ZrV2O4 (Imma); r2SCAN; net magnetic moment 0.00 μB per atom
MgTiRhGa (F-43m); r2SCAN (remark: without LO-TO splitting); highest zone-center phonon frequency 341 cm⁻¹
PtAgZn2 (Fm-3m); HISS; density of states within about 0.2 eV of the Fermi level 0.242 states/eV per atom; mean Fermi velocity 13.95 10⁵ m/s; shear modulus (Hill average) 35.39 GPa; Young's modulus (Hill average) 97.97 GPa; elastic constant C11 153.4 GPa; elastic constant C12 135.1 GPa
MgCd3Hg2S6 (P3m1), -0.8% uniaxial strain along [11-20]; BEEF-vdW; energy relative to the unstrained cell 0.288 meV/atom; uniaxial stress, positive in tension -0.357 GPa
arsenic sulfoiodide (AsSI) (P21/m); RPA@r2SCAN; formation energy -0.26 eV per atom
Sc2O2S (P-3m1), +3% biaxial strain in the (0001) plane; PBEsol; volume 13.7 Å³ per atom [experiment: unstrained Sc2O2S (P63/mmc): volume = 13.43 Å³/atom (diffraction)]
MgSc2GeO6 (R3); GW (G0W0@HSE06); theoretical smallest direct gap 7.349 eV
strontium molybdate (SrMoO4) (R-3m); PBEsol (remark: without LO-TO splitting); highest zone-center phonon frequency 787 cm⁻¹ [experiment: SrMoO4 (I41/a): highest zone-centre phonon = 888 cm⁻¹ (spontaneous Raman)]
PtN2O2 (R-3m); LDA (remark: doubtful: it relaxed to a cell whose proportions differ from the given one's by over 8%); hole mass (harmonic mean over directions) 4.123 m_e; elastic constant C11 225.2 GPa; elastic constant C12 61.32 GPa; elastic constant C13 14.82 GPa; elastic constant C33 27.20 GPa
ordered In0.25Ga0.75P0.5As0.5 (P-4m2); PBEsol; elastic constant C33 112.2 GPa; elastic constant C44 51.28 GPa; Poisson's ratio (Hill average) 0.261; Vickers hardness (empirical estimate) 6.200 GPa; longitudinal speed of sound in a polycrystal 5.077 km/s; transverse speed of sound in a polycrystal 2.888 km/s
Al4CO4 (Cmc21), -0.5% biaxial strain in the (001) plane; HSE06; theoretical smallest direct gap 5.384 eV
TaAsO5 (P4/nmm), -3.6% uniaxial strain along [110], other dimensions held; r2SCAN (remark: doubtful: two programs disagree under PBEsol); longest distance from O to its first shell of neighbours 2.134 Å